{"formula": "Cd2Zn2STe3", "sg": "Pmm2", "xc": "HSE06 hybrid DFT", "computed smallest direct gap [eV]": 1.585}
{"formula": "Pb3SSe2", "sg": "P-3m1", "xc": "M06-HF", "computed band gap [eV]": 5.51}
{"formula": "ordered Sc0.4In0.2Ga0.4N", "sg": "C2/m", "xc": "DFT (PBEsol)", "bulk modulus [GPa]": 201}
{"formula": "Al4As3Sb", "sg": "Pmm2", "case": "at 4.5 GPa", "xc": "r2SCAN meta-GGA", "lattice constant a [Å]": 4.025, "lattice constant b [Å]": 8.062, "lattice constant c [Å]": 5.685, "density [g/cm³]": 4.091, "mean distance to the nearest neighbour [Å]": 2.441, "shortest distance from Sb to its first shell of neighbours [Å]": 2.575}
{"formula": "VPt", "sg": "P4/mmm", "xc": "DFT (PBEsol)", "volume [Å³/atom]": 13.8, "measured": "volume 14.08 Å³/atom (diffraction)"}
{"formula": "KLu2F7", "sg": "Cmmm", "xc": "r2SCAN meta-GGA", "highest zone-centre vibration of the computed cell [cm⁻¹]": 535.6}
{"formula": "LuSc2F9", "sg": "R-3", "xc": "PET-MAD-S 1.6 (machine-learned potential)", "bulk modulus [GPa]": 88}
{"formula": "Ti6Nb2PdPt3", "sg": "I4mm", "xc": "DFT (PBEsol)", "remark": "doubtful: the cell and its end members may not have kept one structure", "energy of mixing from Ti3NbPd2 and Ti3NbPt2 in the P4/mmm structure [meV/atom]": -7.049}
{"formula": "RbZnSbI6", "sg": "P312", "xc": "r2SCAN meta-GGA", "density [g/cm³]": 4.193, "mean distance to the nearest neighbour [Å]": 2.974, "lattice constant a [Å]": 7.598, "lattice constant c [Å]": 8.191, "mean distance from the Zn site to its 6 nearest neighbours [Å]": 2.864}
{"formula": "TaVCr4Ga2", "sg": "I4/mmm", "xc": "DFT (PBEsol)", "remark": "doubtful", "transverse speed of sound in a polycrystal [km/s]": 3.181, "elastic Debye temperature [K]": 448.2}
{"formula": "calcium magnesium oxide", "sg": "Pmmn", "xc": "DFT (PBEsol)", "remark": "without LO-TO splitting", "highest zone-center phonon frequency [cm-1]": 528}
{"formula": "ordered Cd0.25Zn0.5Hg0.25Se0.25Te0.75", "sg": "Cm", "case": "+2% (001) biaxial strain", "xc": "DFT (PBEsol)", "remark": "without LO-TO splitting", "highest zone-center phonon frequency [cm-1]": 179}
{"formula": "KAgTiF6", "sg": "P312", "xc": "r2SCAN meta-GGA", "remark": "doubtful: two programs disagree under PBEsol", "lattice constant c [Å]": 5.112}
{"formula": "ScAsO4", "sg": "Pbcn", "xc": "r2SCAN meta-GGA", "remark": "doubtful: two programs disagree under PBEsol", "mean electron effective mass [m_e]": 1.90}
{"formula": "TiIr", "sg": "Cmmm", "case": "-1.5% biaxial strain in the (001) plane", "xc": "r2SCAN meta-GGA", "volume [Å³/atom]": 14.5, "measured": "unstrained TiIr (P4/mmm): volume 14.74 Å³/atom (diffraction)"}
{"formula": "Ca2LaSi6", "sg": "P6/mmm", "xc": "DFT (PBEsol)", "elastic constant C11 [GPa]": 92.27, "elastic constant C12 [GPa]": 100.4, "elastic constant C13 [GPa]": 38.67, "elastic constant C33 [GPa]": 90.26, "elastic constant C44 [GPa]": 54.81}
{"formula": "chalcopyrite CuBSe2", "sg": "I-42d", "xc": "HSE06 hybrid DFT", "computed band gap [eV]": 2.42}
{"formula": "CdP2O6", "sg": "P-31m", "xc": "PET-MAD-S 1.6 (machine-learned potential)", "lowest optical phonon at the zone centre (negative if imaginary) [cm⁻¹]": 150.1}
{"formula": "SrMg2Zn2", "sg": "I4/mmm", "xc": "HSE06 hybrid DFT", "density of states within about 0.2 eV of the Fermi level [states/eV per atom]": 0.496}
{"formula": "Ga2In2As2PSb", "sg": "P2", "xc": "HSE06 hybrid DFT", "computed band gap [eV]": 0.40}
{"formula": "Ca2ZnTe3", "sg": "P6_322", "xc": "HSE12", "computed band gap [eV]": 0.38}
{"formula": "ordered CdSn0.5Ge0.5P2", "sg": "I-4", "xc": "OFR2", "volume [Å³/atom]": 23.7}
{"formula": "ordered Sr0.5Ca0.5Ag", "sg": "Fm-3m", "xc": "DFT (PBEsol)", "remark": "without LO-TO splitting", "highest zone-center phonon frequency [cm-1]": 164}
{"formula": "CuSn", "sg": "P2_1/m", "xc": "DFT (PBEsol)", "remark": "without LO-TO splitting", "highest zone-center phonon frequency [cm-1]": 200}
{"formula": "InPSSe3", "sg": "P1", "xc": "DFT (PBEsol)", "mean electron effective mass [m_e]": 0.93}
{"formula": "LaMnGa", "sg": "P4/nmm", "xc": "r2SCAN meta-GGA", "remark": "not the ground state", "net magnetic moment [μB/atom]": 1.18}
{"formula": "NbS2", "sg": "R-3m", "case": "-0.5% biaxial strain in the (0001) plane", "xc": "HSE06+D3(BJ)", "lowest optical phonon at the zone centre (negative if imaginary) [cm⁻¹]": 240.4}
{"formula": "Pt3TeSSe4", "sg": "P3m1", "case": "+2% biaxial strain in the (0001) plane", "xc": "HSE06+D3(BJ)", "density of states within about 0.2 eV of the Fermi level [states/eV per atom]": 0.219, "energy relative to the unstrained cell [meV/atom]": 10.28, "mean in-plane stress, positive in tension [GPa]": 4.251}
{"formula": "Hf2TiS6", "sg": "R-3", "xc": "vdW-DF2", "formation energy [eV/atom]": -1.67}
{"formula": "SrAg5Zn", "sg": "I-4m2", "xc": "r2SCAN meta-GGA", "phonon-limited resistivity at 300 K [μΩ cm]": 14.1}
{"formula": "ordered SrTe0.25Se0.75", "sg": "Pmmm", "xc": "DFT (PBEsol)", "volume [Å³/atom]": 31.3}
{"formula": "CdHgSTe", "sg": "Pmm2", "xc": "r2SCAN+rVV10", "remark": "doubtful: the gap is so narrow that the bands may be crossed or inverted", "computed smallest direct gap [eV]": 0.082}